According to r2SCAN+D3(BJ), C6H8N8O8 in C2/m (at 1.5 GPa) has a cell volume per atom of 8.8 A^3/atom. As measured, C6H8N8O8 (C2/m) at ambient pressure has a volume of 9.69 Å³/atom (294 K, diffraction). According to PBEsol+D3(BJ), SbGaO2Se in P4mm, no. 99 has a cell volume per atom of 16.1 A^3/atom. At the r2SCAN level, CaCu2SiTe3S in Pc, no. 7 (remark: doubtful) shows an electron band mass of 0.99 m₀. According to r2SCAN, PtSeO4 in Cmcm (on the lattice of NiSeO4) has a calculated smallest valence-to-conduction band gap at the same k-point of 1.157 eV. According to PBEsol, Cr3Fe2Co2 in Cm, no. 8 has a magnetic moment of 0.96 μ_B/atom. According to LDA, Mo3Co3Pt2 in Pmm2 has a magnetic moment of 0.50 μ_B/atom. At the PBEsol level, BaRuPF in P4/nmm, no. 129 shows a calculated energy gap of 0.00 eV. According to HSE06, ZnGeO3 ilmenite has a calculated energy gap of 4.36 eV. According to r2SCAN, HfSn3S7Se in R3m, no. 160 (-1.6% biaxial strain in the (0001) plane) has a cell volume per atom of 23.4 A^3/atom. At the r2SCAN level, Cd3ZnSeTe3 in P3m1, no. 156 shows a lattice constant a of 4.478 Å, a c-axis lattice parameter of 14.75 Å, a theoretical density of 5.603 g/cm³ and an avg. NN distance r_NN of 2.706 Å. According to r2SCAN, Ba4PTe2Br in I4/mmm, no. 139 has an electron band mass of 0.39 m₀. According to MGGAC, Mg5HgS4Se2 in P3m1, no. 156 has a hole effective mass (harmonic mean over directions) of 0.604 m₀ and a median optical transition energy E_med of 7.636 eV. According to mBJ, C3H12AlN in R3m has a calculated energy gap of 7.90 eV. At the PBEsol level, Ga2InP2As in Pmm2 shows a formation enthalpy of -0.29 eV/atom. According to PBEsol, Al2SiO5 in Cmcm, no. 63 has a hole effective mass (harmonic mean over directions) of 2.131 m₀, a polycrystalline shear modulus in the Voigt-Reuss-Hill approximation of 122.3 GPa, a Hill-averaged Young's modulus of 310.1 GPa, a Poisson's ratio from the Hill-averaged bulk and shear moduli of 0.268 and a polycrystalline longitudinal elastic wave velocity v_l of 10.32 km s⁻¹. Experiment gives Al2SiO5 (andalusite, Pnnm) a longitudinal speed of sound of 9.763 km/s (single crystal, Voigt average from single-crystal constants, Brillouin scattering). Experiment gives Al2SiO5 (sillimanite, Pnma) a shear modulus of 91.5 GPa (single crystal, 298 K, isotropic aggregate value), a Young's modulus of 236 GPa (single crystal, isotropic average) and a Poisson's ratio of 0.2705 (single crystal, isotropic average). According to HSE06+BSE, AlB4N5 in I-4, no. 82 (+3% uniaxial strain along [001]) has a refractive index n at 589 nm with electron-hole interaction of 2.180. At the v2-sregTM level, MnRhCoGe in F-43m, no. 216 (-1% uniaxial strain along [111]) shows a magnetic moment of 1.25 μ_B/atom. In the lab, MnRhCoGe (LiMgPdSn-type (Y-type) cubic Heusler, F-43m) shows a saturation moment per atom of 1.225 μB (5 K, vibrating sample magnetometry up to 50 kOe). According to rVV10, C18H4Cl4N4S4 in P-1 (at 2 GPa) (remark: doubtful) has an electron band mass of 1.35 m₀. At the B3LYP level, NaFeAlH6 in P312, no. 149 (-1.5% biaxial strain in the (0001) plane) shows a calculated smallest valence-to-conduction band gap at the same k-point of 3.589 eV. At the r2SCAN level, pseudobrookite-type Sc2TiO5 (+2.4% biaxial strain in the (001) plane) shows a longest Sc bond length in the first coordination shell of 2.232 Å and a lattice strain perpendicular to the (001) planes of -1.463 %. At the GLLB-SC level, InGa7Se5S3 in P3m1, no. 156 shows an electron band mass of 0.20 m₀. According to WC, ScInN2 in P3m1, no. 156 (-2.4% uniaxial strain along [0001]) has a hole effective mass (harmonic mean over directions) of 0.575 m₀. At the LDA level, C23H12F3NO6Se4 in P-1, no. 2 (on the lattice of C23H12F3NO6S4) (remark: doubtful) shows an electron band mass of 5.39 m₀. At the PBEsol level, CrCo3 in Pmmm, no. 47 shows a magnetic moment of 0.46 μ_B/atom. According to PET-OMat-S+D3(BJ) (machine-learned potential), Cs2K4I5Br in Amm2, no. 38 has a cell volume per atom of 47.3 A^3/atom. At the MVS level, Ti4InN2S in P-6m2, no. 187 (-2.4% biaxial strain in the (11-20) plane) shows a density of electronic states g(E) within roughly 0.2 eV on either side of the Fermi level of 0.492 states/eV per atom. According to PBEsol, Ta2W2Co in I4/mmm, no. 139 (remark: not the ground state) has an elastic stiffness c13 of 174.5 GPa, an elastic stiffness c33 of 334.9 GPa, an elastic stiffness c44 of 86.67 GPa, a highest spin moment of any atom of 0.586 Bohr magnetons, a Poisson's ratio from the Hill-averaged bulk and shear moduli of 0.343 and a polycrystalline longitudinal elastic wave velocity v_l of 4.622 km s⁻¹. According to LDA, YIrAgAl5 in C2/m, no. 12 (+2% uniaxial strain along [010]) has a density of electronic states g(E) within roughly 0.4 eV on either side of the Fermi level of 0.346 states/eV per atom. According to TM, ReNi5Al in P4/mmm, no. 123 (remark: doubtful: it includes the strain energy of another functional's geometry) has a formation enthalpy of 0.05 eV/atom. At the PET-OMat-S (machine-learned potential) level, BaRhPb3 in I4mm, no. 107 shows a formation enthalpy of -0.36 eV/atom. According to PBEsol+DMFT, 2H-NbTe2 has a long-time d-shell moment in the paramagnet (maximum over sites) of 0.330 Bohr magnetons, a max. instantaneous d moment of 1.763 Bohr magnetons and an effective mass enhancement of 1.220. According to HSE06, CoNi4Cu3 in P2/m, no. 10 (+1% biaxial strain in the (001) plane) (remark: doubtful) has a strain-induced change in total energy of 2.041 meV per atom and a mean in-plane normal stress in the tension-positive convention of 2.607 GPa.